Calculated properties

In the lab, unstrained TiBaO3 (Pm-3m) shows a band gap of 3.41 eV (thermal gap from high-temperature equilibrium conductivity (above 600 C), conductivity minimum vs PO2). According to GW (G0W0 from PBE), cubic perovskite TiBaO3 (under uniaxial strain of -2.4% in the [110] direction) has a calculated smallest direct gap of 3.026 eV. Experimentally, unstrained AlLaO3 (R-3c) has a band gap of 5.6 eV (single crystal, optical measurement). According to HSE06@PBE, cubic AlLaO3 (space group Pm-3m, No. 221) (under uniaxial strain of -3% in the [001] direction) has a calculated smallest direct gap of 5.034 eV. As measured, InGaO3 (C2/m) has a band gap of 3.3 eV (β-Ga2O3 type, approximate). According to GLLB-SC, monoclinic InGaO3 (space group C2/m) has a calculated smallest direct gap of 3.634 eV. According to DFT-LDA, tetragonal PbTiO3 (space group P4mm) (remark: doubtful: it relaxed to a cell whose proportions differ from the given one's by over 8%) has a calculated smallest direct gap of 1.903 eV.